Calculations on Ir2Co2SiGe (space group P4/nmm) (2 + 2 superlattice) with r2SCAN meta-GGA yield a V/N of 13 Å^3/atom.
With r2SCAN meta-GGA, we obtain for HfZrTiAlN (space group No. 51) (superlattice, 2/2 stacking) an E_f of -1.1 eV per atom.
Calculations on SrMgPF (space group No. 129) with mBJ yield a threshold energy for strong absorption (10 per micrometer) of 3.980 eV, an optical reflectivity at a wavelength of 589 nm of 16.43 %, a RI at 589 nm of 2.363, an extinction coefficient k at 589 nm of 0.000, a RI at 193 nm of 1.279 and an extinction coefficient k at 193 nm of 2.400.
Calculations on rhombohedral copper scandium oxide with DFT (PBEsol) yield a threshold energy for strong absorption (10 per micrometer) of 2.392 eV, an optical reflectivity at a wavelength of 589 nm of 25.01 %, a RI at 589 nm of 3.000, an extinction coefficient k at 589 nm of 0.033, a RI at 193 nm of 2.269 and an extinction coefficient k at 193 nm of 0.984.
With PET-OMat-S (machine-learned potential), we obtain for NbAlCo4 (space group Pmma) (2 + 2 superlattice) a bulk modulus of 184 GPa.
Calculations on CaZnBiH (space group P3m1) with GLLB-SC yield an orientationally averaged effective hole mass (harmonic average) of 0.082 mₑ.
With r2SCAN meta-GGA, we obtain for MnCoPt2 (space group P4/mmm) (remark: not the ground state; doubtful) an E_f of -0.4 eV per atom.
With r2SCAN meta-GGA, we obtain for Y6Ru4ZnCd (space group No. 123) (superlattice, 2/2 stacking) (remark: doubtful: differences from other cells or methods may come from unequal k-meshes, smearings or other settings) an average bond length from Zn to its 14 closest atoms of 3.243 Å and an average bond length from Cd to its 14 closest atoms of 3.406 Å.
With HSE12s, we obtain for ordered Ta0.5Nb0.5S2 (space group No. 164) (superlattice, 1/1 stacking) an average DOS within approximately ±0.4 eV of the Fermi level of 0.431 states/eV per atom.
Calculations on orthorhombic digallium triselenide with HSE06 hybrid DFT yield a unit-cell parameter a of 3.865 Å, a lattice parameter b of 11.70 Å, a unit-cell edge length c of 5.665 Å, a calculated density of 4.881 g/cm³, an avg. NN distance rNN of 2.385 Å and an average bond length from Ga to its 4 closest atoms of 2.430 Å.
With WC, we obtain for PdAgAuSe (space group No. 38) (superlattice, 1/1 stacking) an average DOS within approximately ±0.4 eV of the Fermi level of 0.311 states/eV per atom.
Calculations on Zr6GeBi2 (space group No. 174) with PET-MAD-S 1.6 (machine-learned potential) yield a V/N of 23 Å^3/atom.
Calculations on MoWPt4Co2 (space group No. 38) (superlattice, 1/1 stacking) with SevenNet-l3i5 (machine-learned potential) yield a Debye temperature from elastic constants of 233.7 K.
Calculations on Hf3Al (space group Pmmn) with DFT (PBEsol) yield an E_f of -0.2 eV per atom.
With v2-sregTM, we obtain for TiAg (space group No. 51) a magnetic moment of 0.6 μB/atom.
Calculations on InN (space group P42/mnm) with r2SCAN meta-GGA yield a V/N of 16 Å^3/atom. As measured, InN (P63mc) has a volume of 15.39 Å³/atom (diffraction).
With r2SCAN meta-GGA, we obtain for PbFCl-type lanthanum fluoride selenide (space group No. 129) a V/N of 21 Å^3/atom.
With DFT (PBEsol), we obtain for Hf3Zr3Ru4Ir2 (space group No. 51) (superlattice, 2/2 stacking) a bulk modulus of 207 GPa.
With r2SCAN meta-GGA, we obtain for Ba2CuAgSb2 (space group P-3m1) (2 + 2 superlattice) an E_f of -0.9 eV per atom.
With HSE06 hybrid DFT, we obtain for Al2Se3 (aluminium selenide) (space group No. 44) a calculated band gap Eg of 2.5 eV. Experimentally, Al2Se3 (wurtzite, P63mc) has a band gap of 3.1 eV (298 K).
With DFT-LDA, we obtain for SnMgSeTe (space group No. 186) (remark: doubtful: it includes the strain energy of another functional's geometry) an E_f of -0.6 eV per atom.
With rVV10, we obtain for NbPtSe3Te (space group No. 156) an average DOS within approximately ±0.4 eV of the Fermi level of 0.413 states/eV per atom.
With DFT (PBEsol), we obtain for Sc3BiSeS (space group No. 59) (superlattice, 2/2 stacking) an E_f of -1.4 eV per atom.
With DFT (PBEsol), we obtain for tetragonal AGS a unit-cell parameter a of 5.668 Å, a unit-cell edge length c of 10.58 Å, a calculated density of 4.725 g/cm³, an avg. NN distance rNN of 2.356 Å and an average bond length from Ag to its 4 closest atoms of 2.501 Å. When it is measured, a = 5.756, c = 10.299 Å (chalcopyrite, 301 K, X-ray powder diffraction) and the density is 4.72 g/cm³ (chalcopyrite, X-ray).